PBE+D3(BJ) gives AuGaOSe (Pmm2) (at 2 GPa) a crystal density of 9.164 g/cc, a mean nearest-neighbour distance of 2.202 Å and a mean bond length between the Au site and its 8 nearest neighbours of 2.783 Å.
PBE+D3(BJ) predicts that tetragonal SiS2 has a crystal density of 2.409 g/cc, a mean nearest-neighbour distance of 2.141 Å, a unit cell dimension a of 5.383 Å, a cell parameter along the c axis of 8.773 Å and a minimum Si–neighbor distance d_min of 2.141 Å. In experiments on SiS2 (I-42d), a = 5.42, c = 8.718 Å (X-ray diffraction). In experiments on SiS2 (orthorhombic, Ibam), the density is 2.02 g/cm³.
GGA-PBEsol gives Zn2Ga2O5 (P63/mmc) a crystal density of 5.912 g/cc, a mean nearest-neighbour distance of 1.947 Å, a unit cell dimension a of 3.184 Å, a cell parameter along the c axis of 22.41 Å and a mean first-shell distance ⟨R⟩ for the Ga site of 1.995 Å.
r²SCAN predicts that Sn4SSe3 (P4/mmm) has a crystal density of 5.831 g/cc, a mean nearest-neighbour distance of 2.952 Å, a unit cell dimension a of 4.210 Å, a cell parameter along the c axis of 11.95 Å and a mean bond length between the Sn site and its 6 nearest neighbours of 2.981 Å.
r²SCAN gives Mg2SSe (R3m) a crystal density of 2.724 g/cc and a mean nearest-neighbour distance of 2.480 Å.
GGA-PBE predicts that Mn6Cd2CN (P4/mmm) has a crystal density of 7.412 g/cc, a mean nearest-neighbour distance of 2.174 Å, a unit cell dimension a of 4.018 Å, a cell parameter along the c axis of 8.055 Å and a mean bond length between the Cd site and its 12 nearest neighbours of 2.843 Å.
r²SCAN gives NaMgP (P4/nmm) a crystal density of 2.037 g/cc, a mean nearest-neighbour distance of 2.693 Å, a unit cell dimension a of 4.302 Å, a cell parameter along the c axis of 6.897 Å and a mean bond length between the P site and its 9 nearest neighbours of 2.913 Å.
GGA-PBEsol predicts that Ni3FeSi4 (R3) has a crystal density of 6.545 g/cc, a mean nearest-neighbour distance of 2.322 Å, a unit cell dimension a of 6.276 Å, a cell parameter along the c axis of 7.683 Å and a mean bond length between the Ni site and its 13 nearest neighbours of 2.540 Å.
GGA-PBEsol gives SnO2 (P63/mmc) a crystal density of 2.915 g/cc, a mean nearest-neighbour distance of 1.910 Å, a unit cell dimension a of 6.239 Å, a cell parameter along the c axis of 10.19 Å and a mean bond length between the Sn site and its 4 nearest neighbours of 1.910 Å. Measurements on SnO2 (cassiterite, P42/mnm) find a density of 6.95 g/cm³ (single crystal).
GGA-PBE gives GeSi2O6 (C222) a crystal density of 2.784 g/cc, a mean nearest-neighbour distance of 1.638 Å, a unit cell dimension a of 5.169 Å, a b lattice parameter of 9.104 Å, a cell parameter along the c axis of 5.699 Å and a mean bond length between the Ge site and its 4 nearest neighbours of 1.746 Å.
GGA-PBE gives Al5AsSb4 (Imm2) a crystal density of 4.016 g/cc, a mean nearest-neighbour distance of 2.616 Å, a unit cell dimension a of 4.346 Å, a b lattice parameter of 21.69 Å, a cell parameter along the c axis of 6.113 Å and a mean bond length between the Al site and its 4 nearest neighbours of 2.657 Å.
GGA-PBE gives Cs2InScBrCl5 (I4mm) a crystal density of 3.186 g/cc, a mean nearest-neighbour distance of 2.863 Å, a unit cell dimension a of 7.881 Å, a cell parameter along the c axis of 11.46 Å and a mean bond length between the Sc site and its 6 nearest neighbours of 2.535 Å.
GGA-PBE predicts that PdAuIn8 (C222) has a crystal density of 8.018 g/cc, a mean nearest-neighbour distance of 2.828 Å, a unit cell dimension a of 6.489 Å, a b lattice parameter of 11.97 Å, a cell parameter along the c axis of 6.515 Å and a mean bond length between the In site and its 4 nearest neighbours of 2.991 Å.
GGA-PBE predicts that Na4ZnTe2Cl2 (I4/mmm) has a crystal density of 3.133 g/cc, a mean nearest-neighbour distance of 2.750 Å, a unit cell dimension a of 5.678 Å, a cell parameter along the c axis of 15.90 Å and a mean bond length between the Zn site and its 6 nearest neighbours of 3.179 Å.
GGA-PBE predicts that Pb2ZrTiO6 (P4/mmm) has a crystal density of 7.957 g/cc, a mean nearest-neighbour distance of 2.173 Å, a unit cell dimension a of 5.746 Å, a cell parameter along the c axis of 4.106 Å and a mean bond length between the Zr site and its 6 nearest neighbours of 2.083 Å.
GGA-PBEsol predicts that GdGaO3 (R3c) has a crystal density of 8.117 g/cc, a mean nearest-neighbour distance of 2.013 Å, a unit cell dimension a of 5.447 Å, a cell parameter along the c axis of 13.13 Å and a mean bond length between the Gd site and its 6 nearest neighbours of 2.379 Å.
GGA-PBEsol gives Sc2AlInN4 (Imma) (Imma ordering, 62% unlike pairs) a crystal density of 5.469 g/cc, a mean nearest-neighbour distance of 2.167 Å, a unit cell dimension a of 6.309 Å, a b lattice parameter of 8.813 Å and a cell parameter along the c axis of 6.285 Å.
GGA-PBEsol gives AsGaAlSb3 (Imm2) a crystal density of 5.161 g/cc, a mean nearest-neighbour distance of 2.675 Å, a unit cell dimension a of 4.494 Å, a b lattice parameter of 4.931 Å, a cell parameter along the c axis of 15.59 Å and a mean bond length between the As site and its 4 nearest neighbours of 2.664 Å.
GGA-PBE predicts that Ca3PVO7 (I4mm) has a crystal density of 3.831 g/cc, a mean nearest-neighbour distance of 1.971 Å, a unit cell dimension a of 3.762 Å, a cell parameter along the c axis of 19.24 Å and a mean bond length between the P site and its 6 nearest neighbours of 1.817 Å.
GGA-PBEsol gives ZrTa3Si4 (Pmm2) a crystal density of 9.603 g/cc and a unit cell dimension a of 3.393 Å.
GGA-PBEsol gives Ba2AlNbO6 (Fm-3m) a crystal density of 6.525 g/cc, a mean nearest-neighbour distance of 2.136 Å, a unit cell dimension a of 7.934 Å and a mean bond length between the Al site and its 6 nearest neighbours of 1.964 Å.
GGA-PBE predicts that Ga2InP2Sb (P3m1) has a crystal density of 4.723 g/cc, a mean nearest-neighbour distance of 2.452 Å, a unit cell dimension a of 4.170 Å, a cell parameter along the c axis of 10.23 Å and a mean bond length between the In site and its 4 nearest neighbours of 2.637 Å.
GGA-PBE predicts that zinc-blende SiGe (+0.75% biaxial strain parallel to (001)) has a crystal density of 3.748 g/cc, a mean nearest-neighbour distance of 2.438 Å, a shortest Si nearest-neighbour distance of 2.438 Å, a longest Si bond length in the first coordination shell of 2.438 Å and a strain along the (001) plane normal of -0.539 %.
GGA-PBEsol predicts that InGa2AlS6 (R3) has a crystal density of 4.219 g/cc, a mean nearest-neighbour distance of 2.403 Å, a unit cell dimension a of 6.215 Å, a cell parameter along the c axis of 16.72 Å and a mean bond length between the S site and its 4 nearest neighbours of 2.488 Å.
GGA-PBEsol gives GeHfO4 (F-43m) a crystal density of 3.392 g/cc and a mean bond length between the Hf site and its 4 nearest neighbours of 1.933 Å.
GGA-PBE gives zinc-blende ZnO a crystal density of 5.450 g/cc, a mean nearest-neighbour distance of 2.004 Å, a unit cell dimension a of 4.629 Å and a minimum Zn–neighbor distance d_min of 2.004 Å. When it is measured, a = 4.463 Å (zinc blende). When ZnO (zincite, P63mc) is measured, the density is 5.67 g/cm³.
GGA-PBE gives LiFePO4 (I-4) a crystal density of 3.021 g/cc, a mean nearest-neighbour distance of 1.688 Å, a unit cell dimension a of 4.361 Å, a cell parameter along the c axis of 9.120 Å and a minimum Fe–neighbor distance d_min of 1.998 Å. Experimentally, LiFePO4 (triphylite, Pnma) has a density of 3.6 g/cm³.
GGA-PBE gives AlSbO4 (I-4) (1.5 GPa) a crystal density of 3.215 g/cc, a mean nearest-neighbour distance of 1.784 Å and a minimum Al–neighbor distance d_min of 1.763 Å.
GGA-PBEsol predicts that Rb4GaNbF12 (P-3m1) has a crystal density of 3.833 g/cc, a mean nearest-neighbour distance of 2.096 Å, a unit cell dimension a of 5.951 Å, a cell parameter along the c axis of 10.35 Å and a mean bond length between the Nb site and its 6 nearest neighbours of 1.904 Å.
GGA-PBE gives InGaAlAs3 (P3m1) a crystal density of 4.721 g/cc, a mean nearest-neighbour distance of 2.518 Å, a unit cell dimension a of 4.152 Å, a cell parameter along the c axis of 20.56 Å and a mean bond length between the As site and its 4 nearest neighbours of 2.553 Å.
GGA-PBEsol gives Mn2Te3 (R-3) a crystal density of 7.581 g/cc, a mean nearest-neighbour distance of 2.619 Å, a unit cell dimension a of 6.618 Å, a cell parameter along the c axis of 17.07 Å and a mean bond length between the Te site and its 4 nearest neighbours of 2.620 Å.
GGA-PBE predicts that CuZr (Cm) has a crystal density of 7.294 g/cc, a mean nearest-neighbour distance of 2.659 Å, a unit cell dimension a of 6.502 Å, a b lattice parameter of 8.273 Å, a β angle of the conventional unit cell of 106.0 deg and a minimum Cu–neighbor distance d_min of 2.556 Å. As measured, CuZr (amorphous) has a density of 7.3 g/cm³ (metallic glass).